Hf2ZrGeO8 [Amm2]
functional: PBE
calculated E_g (direct): 2.507 eV

HK2N [R3m]
functional: HSE06@PBE
calculated E_g (direct): 2.006 eV

tin dioxide [P3221]
functional: WC
calculated E_g (direct): 1.773 eV
experiment: SnO2 (P42/mnm): band gap 3.6 eV (300 K, optical)

α-bismuth monoiodide, started as C2/m (form 2)
functional: HSE06@PBE
calculated E_g (direct): 0.925 eV
experiment: band gap 0.17 eV (roughly, a direct gap, at 80 K, by angle-resolved photoemission, on a single crystal)

ordered Mg0.25Zn0.75O [Cm], +1% uniaxial strain along [001]
functional: GLLB-SC
calculated E_g (direct): 3.105 eV
experiment: Mg0.25Zn0.75O (alloy, P63mc): band gap 3.83 eV (film, optical absorption)

ordered Si2.5Ge0.5N4 [Pm], -3% biaxial strain in the (001) plane
functional: r²SCAN
calculated E_g (direct): 4.864 eV

CuNa3O3 [P42/mnm], -1.5% biaxial strain in the (110) plane
functional: LDA
calculated E_g (direct): 1.133 eV

AlO7ScSi2 [C2], -1.5% biaxial strain in the (100) plane
functional: PBE
calculated E_g (direct): 4.600 eV

Al5As6B [Pmm2]
functional: PBEsol
calculated E_g (direct): 0.807 eV

Cl2La2P2Sr [Cc], +1% biaxial strain in the (001) plane, other dimensions held
functional: HSE06@PBE
calculated E_g (direct): 1.972 eV

Sc2Se2Te, two-dimensional structure, on the lattice of Ga2Se2Te
functional: PBE
calculated E_g (direct): 1.164 eV

BiLi6Sb [R-3m], -0.5% biaxial strain in the (0001) plane
functional: PBE
calculated E_g (direct): 1.202 eV

WMoO6 [P4mm], -1% biaxial strain in the (001) plane
functional: HSE06@PBE
calculated E_g (direct): 1.800 eV

SSeSn [P63mc], +1.6% biaxial strain in the (0001) plane
functional: B3PW91
calculated E_g (direct): 1.908 eV

ordered Ba0.5Sr0.5ZrO3 [P4/mmm], +6.75% shear strain between [100] and [001]
functional: PBEsol
calculated E_g (direct): 3.111 eV

ordered Sn0.5Ge0.5Sb2Te4, two-dimensional structure
functional: HSE06@PBE
calculated E_g (direct): 0.631 eV

HfZrO4 [P-4m2], +3% shear strain between [001] and [110]
functional: GW (G0W0 from PBE)
calculated E_g (direct): 6.027 eV

lanthanum scandate [P3m1], on the lattice of LaYO3
functional: HSE06
calculated E_g (direct): 5.032 eV
experiment: unstrained LaScO3 (Pnma): band gap 6.0 eV (onset of optical conductivity)

ε-iron monosilicide, -3% uniaxial strain along [111]
functional: HSEsol
remark: doubtful: the step to a band edge, which was taken from another method's bands, may not hold here
calculated E_g (direct): 1.290 eV
experiment: unstrained FeSi (P213): smallest direct gap 0.08 eV (single crystal, 4.2 K, infrared reflectivity and THz spectroscopy)

CO4Si [P21], +2.4% biaxial strain in the (001) plane, other dimensions held
functional: HSE06@PBE
calculated E_g (direct): 8.281 eV

Ba2TiSnO6 [P4mm]
functional: PBE
calculated E_g (direct): 2.943 eV

tetragonal scheelite BiVO4 [I41/a], +1.5% uniaxial strain along [110], other dimensions held
functional: PBE
calculated E_g (direct): 2.185 eV

Cd5HgSe6 [Cm], -1.2% uniaxial strain along [100]
functional: PBEsol
calculated E_g (direct): 0.238 eV

SnHfO4 [I41/a], on the lattice of SnGeO4
functional: PBEsol
calculated E_g (direct): 3.618 eV

AsBGaSb [R3m]
functional: HSE06
calculated E_g (direct): 1.442 eV

zirconium silicate [P2], on the lattice of TiSiO4
functional: HSEsol
calculated E_g (direct): 6.610 eV

lithium orthosilicate [P-1]
functional: PBEsol
calculated E_g (direct): 5.092 eV

C4Si3Zr [P3m1]
functional: HSE03
calculated E_g (direct): 1.420 eV

tetragonal strontium tungstate, -3% biaxial strain in the (001) plane
functional: HSE06@PBE
calculated E_g (direct): 6.331 eV

vacancy-ordered double perovskite Cs2PtBr6 [Fm-3m]
functional: PBE0
calculated E_g (direct): 3.128 eV
experiment: optical gap 1.88 eV (powder)

tantalum pentoxide [Pmmn]
functional: PBE0@PBE
calculated E_g (direct): 5.353 eV
experiment: Ta2O5 (Amm2): band gap 4.0 eV (powder, diffuse reflectance)

ordered AlAs0.5Sb0.5 [R3m], -1% uniaxial strain along [11-20]
functional: PBE0
calculated E_g (direct): 1.714 eV